Simulation summary

AlCoIrNb (F-43m) | HSE | formation energy -0.88 eV per atom
AgTiZr (I4mm), +1% strain applied along the [100] axis | PET-OMat-S (machine-learned potential) | atomic volume 19.5 Å³/atom
Ta2Ba2O7 (Imma), sheared by +1.2% between the [001] and [010] axes | r²SCAN | E(ε) − E(0) 0.670 meV per atom | shear stress component 1.207 GPa
CaBaAs2 (P-6m2) | OFR2 | formation energy -1.19 eV per atom
Fe4RuV (F-43m) | TPSS (remark: doubtful) | magnetic moment per atom 1.23 Bohr magnetons per atom
BaLaAgS3 (Cmcm) | r2SCAN+SOC | CBM effective mass 0.81 m_e
ZnAlRu3Ta (I4/mmm) | GGA-PBEsol (remark: doubtful) | energy relative to the composition-weighted average of TaRu3Al2 and TaRu3Zn2 in their P4/mmm forms 10.24 meV per atom
W5Al (P4/mmm) | HSE | theoretical electronic band gap 0.00 eV
TlLiSSe (I212121) | GGA-PBEsol (remark: without LO-TO splitting) | highest optical phonon frequency at Γ 375 1/cm
TaPt2 (I4/mmm) | GAM | ρλ perpendicular to the c-axis 13.88 10⁻¹⁶ Ω m² | ρ × λ parallel to the c axis 17.12 10⁻¹⁶ Ω m²
InScYN3 (P3m1), -1% biaxial strain parallel to (0001) | PBEsol on HSE06 bands + SOC | direction-averaged μe at 300 K 199.5 cm²/Vs | average in-plane electron mobility at 300 K (strain plane) 209.2 cm²/Vs | μe at 300 K (⊥ strained plane) 180.0 cm²/Vs
InPdAu2Sb (P3m1) | GGA-PBEsol | density of states within about 0.2 eV of the Fermi energy 0.419 states/eV per atom | C11 113.0 GPa | C12 91.64 GPa | C13 96.17 GPa | C33 103.5 GPa | C44 34.43 GPa
SnSc3Te2 (Immm) | SCAN (remark: doubtful: it includes the strain energy of another functional's geometry) | formation energy -1.10 eV per atom
Cd4BeTe5 (R3m), -1% uniaxial strain along [0001] | r²SCAN | average transverse strain 0.316 %
Sc6Al2O (Fm-3m) | HSE03 | K0 83 GPa
Zn2Pb2Se3Te (C2) | MACE-MPA-0 (machine-learned potential) | formation energy -0.47 eV per atom
SrCl2 (Pnma) | r²SCAN | atomic volume 30.2 Å³/atom [measured: SrCl2 (Fm-3m): volume 28.23 Å³/atom (diffraction)]
CoRuScP2 (I-4m2) | MS1 | formation energy -0.90 eV per atom
h-Al2Ti, -1% biaxial strain parallel to (100) | HSE | atomic volume 15.5 Å³/atom [measured: unstrained Al2Ti (Cmmm): volume 16.09 Å³/atom (diffraction)]
AuIrTi4 (P4/mmm) | MS0 | atomic volume 16.1 Å³/atom
NiSrP (P-6m2) | PBEsol+DMFT | theoretical electronic band gap 0.00 eV
MgGeN2 (R3m) | mBJ (remark: doubtful) | mh* (harmonic average over directions) 0.909 m_e
Na3Sr3AsSb2 (P-62m) | rVV10 | minimum optical phonon frequency ω_min at the Γ point (imaginary modes negative) 82.51 1/cm
PdBaO3 (P6322) | r²SCAN | mass per unit volume 5.675 g/cm^3 | average distance from each atom to its closest neighbor 2.152 Å | a 6.023 Å | c 5.435 Å | mean bond length between the Ba site and its 6 nearest neighbours 2.677 Å